Calculated properties

formula & space group & system & functional & remark & result & experiment \\
\hline
Pb$_2$TiS$_3$Se$_3$ & #156 & - & LDA & without LO-TO splitting & highest phonon wavenumber at q = 0 (without LO–TO splitting) 284 cm^-1 & - \\
Sc$_2$CuAgSn$_2$S$_6$ & #8 & under uniaxial strain of -1% in the [100] direction & HSE & - & calculated VBM–CBM gap 1.41 eV & - \\
wurtzite BP & - & - & r²SCAN & - & volume per atom 11.6 Å³/atom & BP (F-43m): volume = 11.68 Å³/atom (diffraction) \\
Mg$_2$ZnCdSe$_4$ (magnesium zinc cadmium selenide) & #82 & - & vdW-DF-C09 & - & volume per atom 26.4 Å³/atom & - \\
intermetallic Rb$_2$Pt & #225 & - & LC-ωPBE & - & calculated lowest direct band-gap energy E$_{dir}$ 6.257 eV & - \\
CaZrP2O8 & C2/m & - & r2SCAN0 & - & calculated lowest direct band-gap energy E$_{dir}$ 6.707 eV & - \\
CaGeCl$_4$ & #12 & - & rVV10 & - & volume per atom 26.7 Å³/atom & - \\
In4TeSe2S & Cm & -3% biaxial strain in the (100) plane & r2SCAN+D3(BJ) & - & volume per atom 29.3 Å³/atom & - \\
ScZrRuFe & F-43m & -1.5% biaxial strain in the (001) plane & HSE & - & lowest Γ-point phonon frequency excluding acoustic modes (imaginary reported as negative) 204.4 cm^-1 & - \\
ScAlO$_3$ (scandium aluminum oxide) & #26 & same cell size and shape as YAlO$_3$ & evGW@r2SCAN & - & calculated lowest direct band-gap energy E$_{dir}$ 6.952 eV & - \\
intermetallic MnIr$_2$Al$_3$ & #123 & - & GGA-PBEsol & - & total magnetic moment per atom 0.26 Bohr magnetons per atom & - \\
InGaSSe & #12 & - & rVV10 & - & lowest Γ-point phonon frequency excluding acoustic modes (imaginary reported as negative) 34.14 cm^-1 & - \\